Compound; Symmetry; System; Functional; Remark; Result; measured
trigonal As2 Yb1 Zn2; P-3m1, #164; (11-20) surface, film thickness 4.1 Å; HSE06; -; calculated electronic band gap 1.84 eV; -
rhombohedral Ge1 Ni2 Sr1; R-3m, #166; (11-20) surface, film thickness 4.1 Å; r2SCAN; -; density of states N(E) averaged over approximately E_F ± 0.2 eV 0.404 states/eV per atom; -
hexagonal Ba1 Mg6 Zn4; P-6m2, #187; substitutional Cu on the Zn site (8-fold site), 1 out of 12; PET-MAD-S 1.6 (machine-learned potential); -; ΔE_sub 0.29 eV; -
tetragonal Au1 Ca2 Sr1; P4mm, #99; -; HSE06; doubtful: it includes the strain energy of another functional's geometry; formation enthalpy -0.35 eV/atom; -
orthorhombic Cd2 S3 Se2 Zn3; Imm2, #44; -; PBEsol; without LO-TO splitting; top zone-centre optical mode 305 1/cm; -
tetragonal Fe1 Pd9 Sn2; P4/mmm, #123; neutral Pd on the Sn site, pure-element reservoirs, 24-atom supercell; LDA; doubtful: it includes the strain energy of another functional's geometry; defect formation energy 2.27 eV; -
trigonal Ag3 Co5; P3m1, #156; substitutional Zn on the Co site (site 5 of 5), 5% Zn doping; r2SCAN; doubtful: the cells may differ in a second way, such as a distortion that only some of them made, so their differences needn't come from the stated change; "density of states N(E) averaged over approximately E_F ± 0.4 eV 0.724 states/eV per atom; spin polarization ratio near the Fermi energy -63.25 %; net spin magnetic moment per cell 36.21 Bohr magnetons; largest local spin magnetic moment μ_spin 2.058 Bohr magnetons"; -
rhombohedral Fe3 Ge2; R-3m, #166; -; MACE-MPA-0 (machine-learned potential); -; K_0 109 GPa; -
orthorhombic Mg1 N2 Zr1; Pnma, #62; -; r2SCAN; -; "a 6.426 Å; b 4.468 Å; c-axis length 7.400 Å"; -
Ca3Cu4Si2; C2/m; neutral Ca vacancy (13-fold site), 27-atom cell, from the pure elements; PET-OMat-S (machine-learned potential); -; defect formation energy 2.25 eV; -
monoclinic C4 Mo1 Ti3; C2/m, #12; (010) surface, film thickness 4.6 Å; HSE06; doubtful: it includes the strain energy of another functional's geometry; γ_surf 3.78 J m-2; -
cubic Au3 Na1 Te4 Ti1; P-43m, #215; substitutional Se on the Te site, 1 out of 16; HSE06; -; "calculated largest eigenvalue gap in the neighborhood of the Fermi level 1.390 eV; calculated gap between the highest occupied and lowest unoccupied levels 1.390 eV"; -
rhombohedral Bi1 C3 Ti4; R-3m, #166; neutral Bi monovacancy, periodic cell with 32 atoms; N12; doubtful: the average over energy may be far from the value at the Fermi level itself, and can even change the other way; density of states N(E) averaged over approximately E_F ± 0.4 eV 0.577 states/eV per atom; -
rhombohedral Se2 Y3; R-3c, #167; (11-20) surface, film thickness 13.7 Å; r2SCAN; -; γ_surf 0.88 J m-2; -
V10Mn; C2/m; (001) surface, 9.7 Å film; r²SCAN+rVV10; -; γ_surf 3.21 J m-2; -
rhombohedral Cd4 Se3 Te1; R3m, #160; (11-20) surface, film thickness 8.7 Å; HSE06; -; calculated electronic band gap 2.13 eV; -
monoclinic Bi3 Ni1 Pt1; P21/m, #11; -; r2SCAN; -; calculated electronic band gap 0.00 eV; -
CdZn3S2Te2; P3m1; (11-20) surface, 8.3 Å film; HSE06; -; calculated electronic band gap 2.57 eV; -
Ca4IrO6; R-3c; -; rMS-RPBEl; -; largest local spin magnetic moment μ_spin 0.598 Bohr magnetons; ordered moment = 0.42 μB (for Ir, taking the moments' arrangement from a calculation, at 4 K, by neutron diffraction, on a powder)
orthorhombic Al1 Cr5 V6; Immm, #71; substitutional Fe on the vanadium site (next to 2 Al, 6 Cr and 6 V), 16.7% Fe doping; AM05; -; density of states N(E) averaged over approximately E_F ± 0.4 eV 0.874 states/eV per atom; -
rhombohedral As1 Ga3 In1 P3; R3m, #160; (11-20) surface, film thickness 4.0 Å; PBEsol; -; calculated E_g^dir 1.855 eV; -
tetragonal Al2 Cu1 Se4; I-42m, #121; (101) surface, film thickness 4.8 Å; HSE06; doubtful: it includes the strain energy of another functional's geometry; γ_surf 0.44 J m-2; -
monoclinic C5 Nb4 V1; C2/m, #12; (110) surface, film thickness 5.9 Å; PBEsol; -; workfunction 3.75 eV; -
B2 TiRu; Pm-3m, #221; substitutional Cd on the Ti site, 1 out of 16; PBEsol; -; density of states N(E) averaged over approximately E_F ± 0.4 eV 0.310 states/eV per atom; -
KAgSe; P4/nmm; (100) surface, 8.9 Å film; TM; -; ionisation energy 3.53 eV; -
Ta5Au; Cmmm; -; MS-PBEl; -; density of states N(E) averaged over approximately E_F ± 0.4 eV 0.898 states/eV per atom; -
hexagonal Co5 Ni1; P-62m, #189; (10-10) surface, film thickness 7.4 Å; PBEsol; -; workfunction 4.46 eV; -
monoclinic Cu2 Pd3; C2/m, #12; -; HISS; -; calculated electronic band gap 0.00 eV; -
ZrIrGa2; Cmcm; -; PBEsol; -; formation enthalpy -0.71 eV/atom; -
monoclinic Be2 Hg1 Se4 Zn1; Cm, #8; -; HSE06; -; calculated E_g^dir 2.059 eV; -
monoclinic Ag3 Al2 Cu3 Ni2; Pm, #6; -; PBEsol+SOC; -; "density of states N(E) averaged over approximately E_F ± 0.4 eV 0.644 states/eV per atom; largest local spin magnetic moment μ_spin 0.228 Bohr magnetons; magnitude of the largest atomic orbital magnetic moment 0.025 Bohr magnetons"; -
orthorhombic Bi4 Hf1 Ni4 Zr2; Fmm2, #42; neutral Bi monovacancy (8-fold site), periodic cell with 33 atoms; HISS; -; "calculated gap between the highest occupied and lowest unoccupied levels 0.290 eV; net spin magnetic moment per cell 1 Bohr magnetons; largest local spin magnetic moment μ_spin 0.309 Bohr magnetons"; -